How well do first-principles methods describe KSrB5O9 (P21/c)?

### Volume
| source | value | notes |
|---|---|---|
| r2SCAN | 11.81 Å³/atom | calculated |
| measured | 11.84 Å³/atom | 296 K, diffraction |